PET-MAD-S 1.6 (machine-learned potential) predicts that Mg2Zn2H5F3 (No. 8) has a cell volume per atom of 10.0 A^3/atom.
PBE+U gives chalcopyrite copper gallium diselenide a cell volume per atom of 23.0 A^3/atom. As measured, it has a volume of 21.76 Å³/atom (293 K, diffraction).
PET-OMat-S (machine-learned potential) gives the (11-20) surface of CuAgBr2 (R3m) (4.1 Å film) a γ_surf of 0.06 J/m2.
PET-MAD-S 1.6 (machine-learned potential) gives Sr2HfZrO6 (strontium hafnium zirconium oxide) (No. 123) a C44 of 79.47 GPa and a highest zone-center phonon frequency of the computed cell of 841.8 cm-1.
PBE+D3(BJ) gives Br_{Se} in HfSeTe (No. 156) (1 in 9) an a-axis length of 3.797 angstrom, a cell parameter along the c axis of 6.393 angstrom, a mean dopant–neighbour distance over the 3 closest atoms of 2.796 angstrom and a relative variation of the volume per atom of 0.594 %.
optB88-vdW gives BaCaZrHfO6 (No. 216) a cell volume per atom of 14.4 A^3/atom.
r²SCAN gives ilmenite-type nickel(II) titanate (remark: not the ground state) an a-axis length of 5.024 angstrom, a cell parameter along the c axis of 13.72 angstrom, a volumetric mass density of 5.132 g/cm3, a mean NN distance of 1.901 angstrom and an average distance from Ni to its 6 nearest neighbors of 2.061 angstrom. Measurements on it find a = 5.044, c = 13.819 Å (ilmenite) and a density of 5 g/cm³ (hexagonal, 298 K).
optB88-vdW predicts that C49 TiSi2 (Cmcm) has an average DOS within approximately ±0.2 eV of the Fermi level of 0.262 states/eV per atom.